DFT results

Na3AuO2 (Ibam); evGW0; calculated E_gap 3.52 eV
ZrPt (P4/nmm, No. 129), (110) surface plane; r2SCAN; WF 4.16 eV
AgCuIn2Se4 (I-4, No. 82); HSE06; calculated E_gap 0.80 eV; vs experiment: AgCuIn2Se4 (alloy, I-42d): band gap 1.14 eV (film, optical absorption)
PbSi3C4 (P-43m, No. 215); HSE06; calculated smallest direct band-gap energy E_g,dir 2.93 eV
Mg3BeTe4 (I-42m, No. 121); G0W0@r²SCAN (with r²SCAN's spin-orbit coupling added); calculated lowest direct energy gap at the G0W0 level including spin–orbit interaction 3.71 eV; calculated difference between the direct and fundamental band gaps (G0W0+SOC) 0.00 eV
Sr5Ru3H16 (R3m); HSE06; calculated energy gap including spin-orbit interaction 2.47 eV
CsLiMg3(BF4)8 (P-3); r2SCAN; weighted surface energy of the Wulff shape 0.13 J m-2; relative area of the most exposed facet family in the Wulff construction 54 %; flatness of the minimum-surface-energy crystal shape 2.55; elongation of the equilibrium crystal shape 1; Wulff crystal sphericity 0.78; E_f of a 5 nm nanoparticle -3.249 eV/atom
Y3ZrO6 (R-3, No. 148); r2SCAN; net spin moment 0.00 μ_B/atom
CoMn4N4 (I4/mmm, No. 139); r2SCAN; ΔH_f -0.47 eV/atom
HgZn15Ga2Al2S16Cl12 (P2, No. 3); r²SCAN+rVV10; net spin moment 0.00 μ_B/atom
ThCr2Si2-type SmCo2Si2, (116) surface plane, NM calculation; r2SCAN; surface energy 1.93 J m-2
Nd2PdO4 (I4/mmm, No. 139); HSE06 (remark: 4f levels left out); calculated E_gap 0.60 eV
Y7Ta9O33 (Cm, No. 8); HSE06; average volume per atom 13.0 Å³/atom
Cr3Be3C (Fd-3m, No. 227); r2SCAN; density 4.85 g/cm³; E_compound − E_competing phases 76 meV/atom; atomization energy per atom 4.31 eV/atom; N(E_F) 0.27 per eV per atom
quadruple perovskite NdCu3Ru4O12, Vac_O^×; r2SCAN (remark: 4f moments left out); change in net spin moment caused by a single vacancy 0.02 μB
V5Ge3 (P63/mcm, No. 193), (11-21) surface plane; r2SCAN; WF 4.19 eV